## Ag2 Ni1 Sn1 [P4/nmm, #129], (100) surface, t_film = 6.2 Å
PBEsol results
mean nearest-neighbour distance: 2.638 angstrom
height difference between the highest and lowest nuclei in the film: 4.365 angstrom
shortest interatomic distance: 2.509 angstrom

## fluorite-type CoSi2 [Fm-3m]
PBEsol results
density of states N(E) averaged over approximately EF ± 0.2 eV: 0.355 states/eV per atom
mean Fermi speed: 7.299 10⁵ m/s

## ordered Mg₀.₅Zn₀.₅Te [P4̄m2, #115], chlorine substituting for tellurium, on 1 of 16 sublattice sites
r2SCAN results
energy of substitution: 0.61 eV

## As3 Sn4 [R3̄m, #166], gallium substituting for tin (3-fold site), on 1 of 16 sublattice sites
PW91 results
remark: doubtful: the average over energy may be far from the value at the Fermi level itself, and can even change the other way
density of states N(E) averaged over approximately EF ± 0.4 eV: 0.368 states/eV per atom

## In2 Ni3 S2 [R3̄m, #166], neutral indium monovacancy (6-fold site), 28-atom simulation cell
r2SCAN results
density of states N(E) averaged over approximately EF ± 0.4 eV: 0.431 states/eV per atom

## cubic perovskite BaTiO₃
r2SCAN results
remark: doubtful
direction-averaged hole mass mh (harmonic mean): 1.117 mₑ

## As2 Br6 In1 Y3 [Fmmm, #69]
MACE-MPA-0 (machine-learned potential) results
maximum zone-centre vibrational frequency of the computational cell: 207.6 cm-1

## ordered In₀.₇₅Ga₀.₂₅Se [P3m1, #156], silicon substituting for gallium, on 1 of 4 sublattice sites
PBE+D3(BJ) results
remark: doubtful
M_tot per cell: 0.333 Bohr magnetons
maximum site-projected spin moment: 0.032 Bohr magnetons

## Ce1 Co2 Si2 [I4/mmm, #139], barium substituting for cerium, on 1 of 5 sublattice sites
r2SCAN results
remark: doubtful: the average over energy may be far from the value at the Fermi level itself, and can even change the other way
density of states N(E) averaged over approximately EF ± 0.4 eV: 1.072 states/eV per atom

## Al1 In2 P3 [P3m1, #156], neutral indium monovacancy (site 1 of 2), vs. pure elements, 24 atoms/cell
PBE results
remark: doubtful
formation enthalpy: 3.96 eV

## cubic CdSe [F4̄3m, #216], (110) surface, t_film = 11.0 Å
revPBE results
electron affinity (EA): 4.32 eV
observed: CdSe (wurtzite, P63mc): electron affinity 4.95 eV (300 K)

## GeSiO4 [C2]
RPBE results
remark: doubtful: it includes the strain energy of another functional's geometry
enthalpy of formation: -1.97 eV atom⁻¹

## Al6 N8 Si1 Zn1 [Pm, #6], neutral aluminum self-interstitial, 32-atom simulation cell
PBE results
maximum change in position of a host atom: 1.048 angstrom

## Al1 Ga1 In2 P4 [Cm, #8]
r²SCAN+D4 results
mean atomic volume: 22.7 Å³ per atom

## Ge1 Mg1 O4 Sn2 [Pm, #6]
HSE06 results
theoretical widest DOS gap near the Fermi level EF: 1.824 eV
theoretical energy separation between the highest filled and lowest empty states: 1.824 eV

## As2 Fe2 K1 [I4/mmm, #139], (101) surface, t_film = 7.2 Å
PBE results
specific surface energy: 0.82 J/m^2

## rutile TiO₂, (110) surface, t_film = 6.4 Å
SevenNet-l3i5 (machine-learned potential) results
specific surface energy: 0.28 J/m^2
observed: TiO2 (rutile, P42/mnm): mean surface energy 2.2 J/m² (calorimetry)

## Ca2 Nb1 O6 Ti1 [P4/mmm, #123]
SevenNet-l3i5 (machine-learned potential) results
mean atomic volume: 12.6 Å³ per atom

## D019 WIr₃, (0001) surface, t_film = 8.8 Å
rev-vdW-DF2 results
density of states N(E) averaged over approximately EF ± 0.2 eV: 0.740 states/eV per atom

## Br1 In2 P1 [Pmn2₁, #31]
PBEsol results
lowest zone-center optical phonon frequency (negative if imaginary): 35.00 cm-1

## Al2 In1 N4 Sc1 [R3m, #160], neutral indium on the scandium site, 32-atom simulation cell
PBE results
average outward breathing displacement of the defect's nearest neighbours: 0.049 angstrom
maximum change in position of a host atom: 0.059 angstrom

## C3 Si1 [R3m, #160], nitrogen substituting for carbon (next to 3 C and 1 Si), biaxially strained by -0.75% in the (0001) plane ({111} in cubic notation), substituted fraction 1/21
PBE results
M_tot per cell: 1 Bohr magnetons
maximum site-projected spin moment: 0.637 Bohr magnetons

## Au1 Ge1 Sc1 [F4̄3m, #216]
PET-OMat-S (machine-learned potential) results
mean atomic volume: 20.7 Å³ per atom
observed: Au1 Ge1 Sc1 (P63mc): volume 18.34 Å³/atom (diffraction)

## Mo4 S6 Se1 Te1 [Cm, #8]
LDA results
theoretical widest DOS gap near the Fermi level EF: 0.440 eV
theoretical energy separation between the highest filled and lowest empty states: 0.440 eV

## Al1 In2 N1 P2 [P3m1, #156], (112̄0) surface, t_film = 5.8 Å
LDA results
electron affinity (EA): 4.72 eV

## HfTa3C4 [Pm-3m], N substituting for C (next to 6 Ta), 1 in 16
PBE results
density of states N(E) averaged over approximately EF ± 0.4 eV: 0.308 states/eV per atom

## C3 Hf2 N1 Zr2 [R3̄m, #166], neutral carbon monovacancy (next to 6 Zr), vs. pure elements, 32 atoms/cell
PET-OMAD-S (machine-learned potential) results
formation enthalpy: 1.72 eV

## cubic PdSe₂
MACE-MPA-0 (machine-learned potential) results
mean atomic volume: 20.4 Å³ per atom
observed: PdSe2 (Pbca): volume 21.20 Å³/atom (diffraction)

## O4 Sn3 Zn1 [P1̄, #2]
PBE+D3(BJ) results
lattice constant a: 5.934 angstrom
b lattice parameter: 5.988 angstrom
length of lattice vector c: 8.036 angstrom

## SiS2-type BeBr₂
r²SCAN+D3(BJ) results
mean electronic dielectric constant ε∞: 2.968
direction-averaged n(0): 1.723

## WMoS2Se2 [Cm], sheet, 2 layers
r2SCAN results
electron affinity (EA): 4.08 eV

## delta-AuSn
SCAN results
density of states N(E) averaged over approximately EF ± 0.4 eV: 0.314 states/eV per atom